Simulation summary

[r2SCAN] CoNiAl2 (No. 26): density of states within about 0.2 eV of the Fermi level = 0.623 states/eV per atom
[PBE] 1H-CaAlSi (No. 187): density of states within about 0.2 eV of the Fermi level = 0.337 states/eV per atom, mean Fermi velocity = 6.630 10⁵ m/s
[PBEsol] In2Te3 (indium sesquitelluride) (No. 166), two-dimensional structure, 2-layer slab: density of states within about 0.2 eV of the Fermi level = 0.351 states/eV per atom
[PBE] PdHg, (110)-oriented slab, about 11 Å thick, with indium in place of the outermost mercury (remark: doubtful): density of states within about 0.2 eV of the Fermi level = 0.363 states/eV per atom
[PBEsol] L10 NiCu (P4/mmm), (110) surface, 8.7 Å film (remark: doubtful): density of states within about 0.2 eV of the Fermi level = 1.464 states/eV per atom
[PBE] TaNbCN(100) slab (No. 44), 6.0 Å thick layer: density of states within about 0.2 eV of the Fermi level = 0.624 states/eV per atom
[PBEsol] hcp elemental rhodium: density of states within about 0.2 eV of the Fermi level = 1.620 states/eV per atom
[LDA] CdI2-type iron dichloride, two-dimensional structure, 1-layer: density of states within about 0.2 eV of the Fermi level = 0.929 states/eV per atom, spin polarisation near the Fermi level = -100 %, largest spin moment on one atom = 3.380 μB
[PBE] LaNiSnH2 (P63/mmc), (11-20) surface, 6.7 Å film: density of states within about 0.2 eV of the Fermi level = 0.614 states/eV per atom
[r2SCAN] NiAs-type PtSn(11-20) slab, 8.2 Å thick layer: density of states within about 0.2 eV of the Fermi level = 0.568 states/eV per atom
[PBEsol] Al, (110) film, about 7 Å thick, with In for the outermost Al: density of states within about 0.2 eV of the Fermi level = 0.500 states/eV per atom
[WC] B20 manganese silicide(001) slab (No. 198), 8.9 Å thick layer: density of states within about 0.2 eV of the Fermi level = 0.540 states/eV per atom, spin polarisation near the Fermi level = -38.53 %, largest spin moment on one atom = 2.934 μB
[RPBE] ZrNiGe2 (Pmn21): density of states within about 0.2 eV of the Fermi level = 0.449 states/eV per atom
[PBE] NiCoPtAl3(110) slab (No. 99), 4.1 Å thick layer: density of states within about 0.2 eV of the Fermi level = 0.851 states/eV per atom
[PBEsol] CoNi2Si6 (Immm): density of states within about 0.2 eV of the Fermi level = 0.146 states/eV per atom
[vdW-DF-C09] MoSi3C4 (P3m1): density of states within about 0.2 eV of the Fermi level = 0.170 states/eV per atom
[PBEsol] NbWMo2 (Cmm2), (010) surface, 9.1 Å film: density of states within about 0.2 eV of the Fermi level = 0.800 states/eV per atom
[revPBE] B1 indium mononitride (remark: doubtful): density of states within about 0.2 eV of the Fermi level = 0.014 states/eV per atom
[PBE] Ti (titanium), (10-10)-oriented slab, about 13 Å thick, with tantalum in place of the outermost titanium: density of states within about 0.2 eV of the Fermi level = 1.341 states/eV per atom
[PBEsol] hcp elemental sodium(0001) slab, 9.3 Å thick layer: density of states within about 0.2 eV of the Fermi level = 0.493 states/eV per atom
[PBEsol] WGeSi (No. 107): density of states within about 0.2 eV of the Fermi level = 0.175 states/eV per atom, mean Fermi velocity = 4.799 10⁵ m/s
[PBE] TaW2(001) slab (No. 69), 6.8 Å thick layer: density of states within about 0.2 eV of the Fermi level = 0.943 states/eV per atom
[PBE+D3] AgCuZn2(110) slab (No. 123), 8.5 Å thick layer (remark: doubtful): density of states within about 0.2 eV of the Fermi level = 0.328 states/eV per atom
[PBE] In, (001) film, about 13 Å thick (remark: doubtful): density of states within about 0.2 eV of the Fermi level = 0.650 states/eV per atom
[LDA] B27 iron monoboride: density of states within about 0.2 eV of the Fermi level = 0.827 states/eV per atom, spin polarisation near the Fermi level = -66.80 %, largest spin moment on one atom = 1.304 μB [experiment: ordered moment 1.1 μB (for Fe, 4 K, magnetisation)]
[LDA] TaMo(010) slab (No. 65), 7.0 Å thick layer: density of states within about 0.2 eV of the Fermi level = 1.030 states/eV per atom
[WC] ScAuGe(11-20) slab (No. 186), 6.5 Å thick layer: density of states within about 0.2 eV of the Fermi level = 0.470 states/eV per atom
[PBE] PtPdMg2 (C2/m), (010) surface, 9.0 Å film: density of states within about 0.2 eV of the Fermi level = 0.431 states/eV per atom
[r2SCAN] NbMoN2 (No. 156): density of states within about 0.2 eV of the Fermi level = 0.311 states/eV per atom
[LDA] TiTaSi4(110) slab (No. 22), 6.2 Å thick layer: density of states within about 0.2 eV of the Fermi level = 0.620 states/eV per atom
[PBE] D022 TaAl3 (I4/mmm), (100) surface, 7.7 Å film: density of states within about 0.2 eV of the Fermi level = 0.522 states/eV per atom
[r2SCAN] RhSn (P213), (001) surface, 10.2 Å film: density of states within about 0.2 eV of the Fermi level = 0.492 states/eV per atom